Crystal, Symmetry, System, Theory, Volume per atom [Å³ per atom], expt.
orthorhombic potassium tritelluride, Pnma, "biaxial ε∥ = +0.75%, (001) plane", PET-OMat-S (machine-learned potential), 39.7, unstrained K2Te3 (Pnma): volume = 37.70 Å³/atom (diffraction)